Compound	Symmetry	System	Functional	Calculated E_g [eV]	measured
HfTiGaC	P-3m1	-	HSE06	0.00	-
trigonal Li3 S3 Sc2 Te3 Y1	P31m, no. 157	+1.6% (10-10) biaxial strain, out-of-plane dimension fixed	vdW-DF3-opt2	1.16	-
trigonal MgYAlSn2 intermetallic	P3m1, no. 156	using the MgYAlGe2 cell parameters	r2SCAN+SOC	0.00	-
orthorhombic calcium copper gallium silicide CaCuGa2Si	Imm2, no. 44	-	HSE06	0.00	-
monoclinic O2 S1 Y2	C2/c, no. 15	-	PBE0	5.09	O2 S1 Y2 (P-3m1): band gap 4.8 eV
rhombohedral Cd2 Mg3 S2 Te3	R3m, no. 160	+2% isotropic strain within the (0001) plane	HSE06	1.56	-
monoclinic Cu2 Ni1 O4 Si1	P2/m, no. 10	uniaxially strained by +0.8% along [001]	PBE0	3.69	-
CaSnO3	Pnma	-	r2SCAN	3.25	optical gap 4.44 eV (perovskite)
orthorhombic scandium yttrium aluminum nitride Sc2Y3AlN6	Cmmm, no. 65	-	SCAN	0.61	-
orthorhombic CoNiAgIr intermetallic	Pmm2, no. 25	uniaxial ε_[010] = +1%, ε_⊥ = 0	MS-PBEl	0.00	-
tetragonal magnesium mercury zinc selenide MgHgZn2Se4	P-4m2, no. 115	-1.5% isotropic strain within the (001) plane	WC	0.87	-
4H-ZnS	P63mc	at 2.5 GPa	HSE12s	3.75	ZnS (4H, P63mc) at ambient pressure: band gap 3.85 eV